Calculated properties

Formula; Symmetry; Case; Method; Remark; Average volume per atom [Å^3/atom]; measured
In2Al2AsSb3; P-4m2; -; DFT-LDA; -; 29.0; -
Cs2RhClBr5; No. 107; -; PET-OMat-S (machine-learned potential); -; 35.9; -
HfW; No. 227; -; optB88-vdW; -; 18.2; -
B3 zinc monoxide; -; uniaxial [001] strain of +4.5%; DFT (PBEsol); -; 11.8; unstrained ZnO (P63mc): volume = 11.90 Å³/atom (293 K, diffraction)
TaNbMoPd; No. 216; -; MS2; -; 16.4; -
Ga5AlAs2Sb4; No. 156; -; r2SCAN50; -; 26.0; -
LaCo2B2; No. 139; at p = 3 GPa; r2SCAN+SOC; -; 12.9; -
Ta2Ti; No. 139; -; PET-OMAD-S (machine-learned potential); -; 17.2; -
Mg2SnPbS2Se2; No. 8; -; PET-OMAD-S (machine-learned potential); -; 22.4; -
FeCo2Ge; No. 123; -; AM05; -; 11.3; -
Hg4Zn4Se5S3; P1; -; DFT (PBEsol); -; 24.0; -
TiSn3Se8; P2/m; -; rVV10; -; 26.0; -
K2RbLaI6; No. 146; -; SevenNet-l3i5 (machine-learned potential); -; 53.9; -
LiBaAlSb2; No. 119; -; DFT (r2SCAN); -; 28.2; -
PbN3Cl; No. 11; -; SevenNet-l3i5 (machine-learned potential); doubtful: it relaxed to a cell whose proportions differ from the given one's by over 8%; 18.4; -
Hf10PbSi; No. 12; -; DFT (PBEsol); -; 20.8; -
In5GaP5As; P3m1; -; revM06; -; 25.1; -
HfTiSb; P4/nmm; -; r2SCAN+D3(BJ)-ATM; -; 19.8; -
CsCl-type caesium iodide; No. 221; -; PET-OMAD-S (machine-learned potential); -; 45.6; volume = 47.62 Å³/atom (diffraction)
Zr2AgAs4; No. 115; -; hybrid DFT (HSE06); -; 19.8; -
zirconium trisulphide; No. 11; uniaxial [010] strain of +3%; r2SCAN+D3(BJ); -; 21.1; -
Nb5Au; No. 123; -; DFT (r2SCAN); -; 17.9; -
La2PtZn; No. 38; -; r2SCAN+SOC; -; 26.3; -
Nb2Tl; No. 139; -; r2SCAN-L; -; 19.9; -